crystal; symmetry; lab value; method; volume [Å³ per atom]
tetragonal Mg4PdAu5; P4/mmm, #123; -; r²SCAN; 17
orthorhombic LiAcSiO4; Pnma, #62; -; r²SCAN; 13
triclinic RbTlCoO3; P-1, #2; -; r²SCAN+U; 18
Ba2Bi2CuMgF14; C2/c; -; r²SCAN; 15
tetragonal RhPt2Cu5; I4/mmm, #139; -; r²SCAN; 13
Ti2IrAu; P4/mmm; -; r²SCAN; 16
orthorhombic La2Ru2Zn; Immm, #71; -; r²SCAN; 21
monoclinic RbYTiS4; P21/m, #11; -; r²SCAN+rVV10; 27
MgZr2Ta; Cmmm; -; r²SCAN; 22
Li2AgInCl6; R3; -; r²SCAN; 22
cubic MgCoNiIn; F-43m, #216; -; r²SCAN; 15
rhombohedral InAs3; R-3m, #166; -; r²SCAN; 23
monoclinic CsAgBe2Cl6; C2/c, #15; -; r²SCAN+rVV10; 27
cubic Ca2InAl; Fm-3m, #225; -; r²SCAN; 27
rhombohedral GaTe; R-3m, #166; GaTe (C2/m): volume = 29.94 Å³/atom (diffraction); r²SCAN+rVV10; 30
tetragonal Pt12Cu3Al; P4/mmm, #123; -; r²SCAN; 14